DFT results

Q: What does GGA-PBEsol give for the (100) surface of TiNiSi2 (Pmn21) (3.8 Å film)?
A: The surface formation energy is 1.69 J/m².

Task: estimate the LDA (VWN) result for a 2D slab of PbBrI (#160) (3 layers).
Answer: calculated VBM–CBM gap 2.16 eV

Task: estimate the revPBE result for the (10-10) face of Ni<sub>2</sub>CoSi<sub>6</sub> (#164) (9.9 Å film) (remark: doubtful).
Answer: density of electronic states g(E) within roughly 0.2 eV on either side of the Fermi level 0.333 states/eV per atom

Task: estimate the r²SCAN result for the neutral point defect Vac<sub>Al</sub> (next to 6 Al and 8 Cu) in Al<sub>3</sub>Cu<sub>2</sub>Co (#123) (24-atom cell).
Answer: density of electronic states g(E) within roughly 0.4 eV on either side of the Fermi level 0.251 states/eV per atom, degree of spin polarisation around E<sub>F</sub> 7.68 %, total spin moment per cell 2.563 μ_B and highest spin moment of any atom 0.812 μ_B

Task: estimate the GGA-PBE result for a neutral Pd vacancy in BaPd2As2 (P2/m) (30-atom cell, from the pure elements) (remark: doubtful: it includes the strain energy of another functional's geometry).
Answer: E<sub>form</sub> 0.69 eV

Q: What does GGA-PBEsol give for Sn<sub>3</sub>Si<sub>2</sub>CGe<sub>4</sub> (#44)?
A: The cell parameter a is 3.990 angstrom, the b is 19.91 angstrom, the length of lattice vector c is 5.611 angstrom, the density ρ is 5.325 g/cm^3, the mean nearest-neighbor separation is 2.287 angstrom and the minimum distance between any two atoms is 1.894 angstrom.

Task: estimate the WC result for the (100) surface of CaBe2Ge2 (P4/nmm) (7.9 Å film) (remark: doubtful: it includes the strain energy of another functional's geometry).
Answer: surface formation energy 1.01 J/m²

Task: estimate the LDA result for ZrCaO<sub>3</sub> (#156).
Answer: static ε<sub>r</sub> 17.7
Measurements on ZrCaO3 (perovskite, Pnma) find a static permittivity of 28 (ceramic, approximate).

Task: estimate the LDA result for the neutral point defect Vac<sub>Al</sub> in ordered Sc<sub>0.5</sub>Al<sub>0.5</sub>N (#160) (28-atom cell, from the pure elements).
Answer: E<sub>form</sub> 9.44 eV

Q: What does GGA-PBEsol give for the (10-10) face of Zr<sub>2</sub>CAl MAX phase (#194) (11.4 Å film)?
A: The density of electronic states g(E) within roughly 0.2 eV on either side of the Fermi level is 0.616 states/eV per atom.

Q: What does rev-vdW-DF2 give for a 2D slab of yellow TlI (1 layer)?
A: The E<sub>vac</sub> − E<sub>VBM</sub> is 5.38 eV.
In experiments on TlI (Cmcm), the ionisation energy is 5.6 eV (photoelectric emission).

Q: What does r²SCAN+rVV10 give for the (001) surface of galena (PbS) (Fm-3m) (12.1 Å film)?
A: The surface formation energy is 0.32 J/m².

Q: What does r²SCAN give for zincblende InP (#216)?
A: The average volume per atom is 25.8 Å^3/atom.
Measurements on it find a volume of 25.27 Å³/atom (diffraction).

Task: estimate the LDA result for the (10-10) face of wurtzite ZnO (5.6 Å film) (remark: doubtful: it includes the strain energy of another functional's geometry).
Answer: surface formation energy 1.19 J/m²

Task: estimate the SCAN result for the point defect I<sub>Te</sub> in ZnTe (#119) (under -1.2% of biaxial strain in the (001) plane, 25% I).
Answer: calculated largest energy gap near the Fermi level 1.183 eV and calculated occupied-unoccupied gap 0.000 eV
Measurements on undoped ZnTe (cubic, F-43m) find a band gap of 2.25 eV (300 K).

Task: estimate the SevenNet-l3i5 (machine-learned potential) result for FeNi (#166).
Answer: formation energy from the elements 0.05 eV/atom